{"compound": "NaB", "space_group": "P63/mmc", "method": "GGA-PBEsol", "volume [Å³/atom]": 15.0}
{"compound": "Co3Au3Sn2", "space_group": "Amm2", "method": "MACE-MPA-0 (machine-learned potential)", "remark": "without LO-TO splitting", "top optical phonon [cm-1]": 215}
{"compound": "WMoS4", "space_group": "P-3m1", "system": "+0.5% (0001) biaxial strain", "method": "DFT-LDA", "calculated band gap [eV]": 0.73, "observed": "unstrained WMoS4 (alloy, P63/mmc): band gap = 1.4 eV (photoluminescence at ambient conditions)"}
{"compound": "NaLiCl2", "space_group": "Amm2", "method": "PBE+D4", "remark": "doubtful: it includes the strain energy of another functional's geometry", "energy of formation [eV/atom]": -1.88}
{"compound": "In2PAs", "space_group": "Pmn2_1", "system": "ε_[100] = -0.5%, uniaxial", "method": "GFN1-xTB (tight binding)", "volume [Å³/atom]": 27.2}
{"compound": "wurtzite boron arsenide", "method": "HSE", "calculated band gap [eV]": 1.80, "observed": "BAs (zincblende, F-43m): band gap = 1.82 eV"}
{"compound": "YErV2O8", "space_group": "I-4", "method": "GGA-PBEsol", "energy of formation [eV/atom]": -3.04}
{"compound": "CuFeV4O12", "space_group": "P-1", "system": "ε_[100] = +1%, uniaxial", "method": "CHGNet 0.3.0 (machine-learned potential)", "energy relative to the unstrained cell [meV/atom]": 0.112, "uniaxial stress, positive in tension [GPa]": 0.256}